Computed values

Hf₂TiRh₉ (P3̄m1, trigonal) by DFT (PBEsol) → E_form -0.7 eV atom⁻¹
WC-type MoP by OFR2 → density of electronic states g(E) within roughly 0.2 eV on either side of the Fermi level 0.396 states/eV per atom, mean Fermi velocity ⟨vF⟩ 6.082 10⁵ m/s, intraband plasma frequency ωp (isotropic average) 5.402 eV, ħω_p,ab 5.080 eV, ħω_p,c 5.995 eV, ρ × λ (directional average) 11.37 10⁻¹⁶ Ω m²
Pb₂Si₃C₄Ge (I4̄m2, tetragonal) by TM → density of electronic states g(E) within roughly 0.2 eV on either side of the Fermi level 0.140 states/eV per atom
w-BN (P6₃mc, hexagonal), biaxially strained by +1% in the (112̄0) plane by DFT (PBEsol) → volume 6 Å³/atom [measured: unstrained BN (F-43m): volume 5.91 Å³/atom (diffraction)]